- SnSi3Ge4 (P-43m): r2SCAN highest zone-center phonon frequency of the computed cell 392.3 cm⁻¹, energy relative to the composition-weighted average of SiGe and SnGe in their F4̄3m forms 41.83 meV per atom
- HgSe (P4₂/mnm): PBEsol highest zone-center phonon frequency of the computed cell 181.3 cm⁻¹
- KBeBr3 (Cmc21): HSE06 highest zone-center phonon frequency of the computed cell 542.0 cm⁻¹
- zircon-type TiSiO₄: r2SCAN highest zone-center phonon frequency of the computed cell 1030 cm⁻¹
- RbFeSe₂ (C2/c), -0.8% isotropic strain within the (010) plane: r2SCAN highest zone-center phonon frequency of the computed cell 304.6 cm⁻¹, largest single-site spin moment (m_max) 3.412 Bohr magnetons, ΔE vs. the undeformed cell 0.589 meV per atom, mean biaxial stress (tension positive) -0.398 GPa; vs lab value: unstrained RbFeSe2 (C2/c): ordered moment = 2.66 μB (for Fe, by neutron diffraction)
- Fr₂BiP₂ (Fmmm): PET-MAD-S 1.6 (machine-learned potential) highest zone-center phonon frequency of the computed cell 495.5 cm⁻¹
- LiAlTe₂ (I4̄2d): r2SCAN highest zone-center phonon frequency of the computed cell 337.9 cm⁻¹
- TiSnO₄ (I4̄m2): PBEsol highest zone-center phonon frequency of the computed cell 787.3 cm⁻¹, energy relative to the composition-weighted average of TiO₂ and SnO₂ in their I41/amd forms 39.84 meV per atom
- Mg2CoO3 (P-3m1): rigid-ion Morse (force field) highest zone-center phonon frequency of the computed cell 695.2 cm⁻¹
- Li₄Sr₃Sn₂N₆ (C2/m): PBEsol highest zone-center phonon frequency of the computed cell 700.2 cm⁻¹
- CoPt2Cu3 (Cmcm): r2SCAN (remark: doubtful) highest zone-center phonon frequency of the computed cell 236.1 cm⁻¹, energy relative to the composition-weighted average of CoCu and PtCu in their P63/mmc forms 16.03 meV per atom
- Ag₂ZnGeSeS₃ (Cm): PET-OMAD-S (machine-learned potential) highest zone-center phonon frequency of the computed cell 358.8 cm⁻¹, energy relative to the composition-weighted average of Ag₂ZnGeS₄ and Ag₂ZnGeSe₄ in their I4̄2m forms 1.924 meV per atom
- wurtzite AlP (P63mc): r2SCAN highest zone-center phonon frequency of the computed cell 439.5 cm⁻¹
- IrSbTe (Pmn2₁): MACE-MPA-0 (machine-learned potential) highest zone-center phonon frequency of the computed cell 203.9 cm⁻¹
- Rb3K3Hg3Te2Se (Imm2): PET-OMAD-S+D3(BJ) (machine-learned potential) highest zone-center phonon frequency of the computed cell 132.5 cm⁻¹, energy relative to the composition-weighted average of RbKHgTe and RbKHgSe in their F4̄3m forms -4.220 meV per atom
- SrTeSO₆ (R3): r2SCAN+D3(BJ) highest zone-center phonon frequency of the computed cell 1226 cm⁻¹